Computed values

Task: estimate the PET-OMat-S (machine-learned potential) result for a neutral Se monovacancy in a sheet of TiSSe (36-atom supercell, referenced to the pure elements).
Answer: formation energy 1.16 eV

Q: What does PBEsol give for a neutral Cu interstitial in NaInSe2 in R-3m (28-atom cell)?
A: The largest shift of a host atom is 0.679 Å.

Task: estimate the PBE result for the (110) surface of B1 PbTe (11.6 Å thick film).
Answer: electron affinity 4.24 eV
Measurements on PbTe (Fm-3m) find an electron affinity of 4.6 eV (photoemission).

Q: What does mBJ give for ZnSc2S4 thiospinel?
A: The mean electron effective mass is 0.42 m_e.

Q: What does SevenNet-0 (machine-learned potential) give for the (001) surface of rock-salt RbF in #225 (8.6 Å thick film)?
A: The surface energy is 0.15 J/m2.

Q: What does PBE give for a neutral O vacancy (next to 2 Nb) in La3NbO7 in Cmcm (44-atom cell)?
A: The mean outward shift of the defect site's first shell of neighbours is -0.026 Å and the largest shift of a host atom is 0.246 Å.

Task: estimate the SevenNet-l3i5 (machine-learned potential) result for the (100) surface of tetragonal PtCdPb in #129 (9.5 Å thick film).
Answer: surface energy 0.45 J/m2

Q: What does PBEsol give for substitutional In on the Zn site in rhombohedral YZnGaO4 in #160 (sublattice concentration 1/4)?
A: The computed widest gap near the Fermi level is 2.052 eV and the computed gap between filled and empty levels is 0.000 eV.

Task: estimate the HSE06@PBE result for the (110) surface of α-Li2O (8.2 Å thick film).
Answer: electron affinity 1.34 eV

Task: estimate the EAM (force field) result for orthorhombic Ta3MoCo2 in #42.
Answer: volume 15.2 Å³/atom

Task: estimate the PBE result for substitutional In on the Tl site in cubic NaTl in #227 (25% In substitution).
Answer: density of states within about 0.4 eV of the Fermi level 0.379 states/eV per atom

Task: estimate the rev-vdW-DF2 result for substitutional Ga on the Sn site in a sheet of SnSe2 (sublattice concentration 1/12).
Answer: substitution energy 0.63 eV

Task: estimate the PBEsol result for the (010) surface of Al4P3As in Cm (3.9 Å film).
Answer: mean distance to the nearest neighbour 2.314 Å, distance between the film's outermost nuclei 2.666 Å and shortest distance between two atoms 2.296 Å

Task: estimate the PBE result for Pb3SnS4 in P4/mmm.
Answer: lattice constant a 4.217 Å and lattice constant c 11.97 Å

Task: estimate the LDA result for the (11-20) surface of trigonal PtNiAl3 in #156 (4.1 Å thick film) (remark: doubtful: it includes the strain energy of another functional's geometry).
Answer: surface energy 1.80 J/m2

Task: estimate the r²SCAN result for substitutional Pb on the In site (site 2 of 3) in orthorhombic Th3In5 in #63 (sublattice concentration 1/20).
Answer: density of states within about 0.4 eV of the Fermi level 0.493 states/eV per atom

Task: estimate the PBE result for Ga substituting for Zn in Na2ZnGeO4 in C2/m (1 in 4).
Answer: lattice constant a 10.98 Å, lattice constant b 3.058 Å, lattice constant c 5.325 Å, mean distance from the doped site to its 6 nearest neighbours 2.060 Å and change in volume per atom 1.863 %

Q: What does r²SCAN give for the (110) surface of Hf2Ni3Si4 in Cmce (7.2 Å film)?
A: The density of states within about 0.2 eV of the Fermi level is 0.453 states/eV per atom.

Task: estimate the LDA result for Ta substituting for Ti in Ba2ZrTiO6 in Amm2 (1 in 4) (remark: doubtful: it includes the strain energy of another functional's geometry).
Answer: substitution energy 0.77 eV

Q: What does PBEsol give for rhombohedral Zr2GeSi3N8 in #160?
A: The mean electron effective mass is 0.22 m_e.

Task: estimate the PBE+D3 result for the (11-20) surface of trigonal Ga2AlAs3 in #156 (8.0 Å thick film) (remark: doubtful: it includes the strain energy of another functional's geometry).
Answer: surface energy 0.79 J/m2

Task: estimate the PET-OMat-S+D3(BJ) (machine-learned potential) result for a 2D form of monoclinic InGaSe2 in #12 (1L nanosheet).
Answer: formation energy -0.36 eV/atom

Q: What does PET-OMAD-S (machine-learned potential) give for rock-salt SrTe?
A: The longitudinal speed of sound in a polycrystal is 3.471 km/s, the transverse speed of sound in a polycrystal is 2.029 km/s and the elastic Debye temperature is 202.8 K.

Task: estimate the PBEsol result for orthorhombic SnSiO4 in #20.
Answer: mean electron effective mass 0.55 m_e

Task: estimate the PBE+D3(BJ) result for a 2D form of orthorhombic Ti2N2ClBr in #25 (3-layer-thick film) (remark: doubtful).
Answer: ionization energy 5.57 eV

Q: What does r²SCAN give for the (10-10) surface of dhcp Al (7.4 Å thick film) (remark: doubtful)?
A: The density of states within about 0.2 eV of the Fermi level is 0.470 states/eV per atom.

Task: estimate the r²SCAN result for substitutional Hf on the Sc site in MgCu2-type ScNi2 (sublattice concentration 1/8).
Answer: substitution energy 0.12 eV

Q: What does PET-OMAD-S (machine-learned potential) give for Pt2GeSi in Pmma?
A: The bulk modulus is 178 GPa.

Task: estimate the PBE result for Sn3GeO8 in Immm.
Answer: computed widest gap near the Fermi level 0.840 eV and computed gap between filled and empty levels 0.840 eV

Q: What does PBE give for orthorhombic ZrTiSeS3 in #38 (remark: doubtful: it includes the strain energy of another functional's geometry)?
A: The formation energy is -1.23 eV/atom.

Q: What does PBE give for the (11-20) surface of SrMn2As2 in P-3m1 (5.9 Å film) (remark: not the ground state)?
A: The work function is 3.23 eV.

Task: estimate the PBE result for a neutral Sn-on-Si antisite (site 3 of 4) in monoclinic SnGeSi4N8 in #6 (28-atom supercell, referenced to the pure elements).
Answer: formation energy 4.05 eV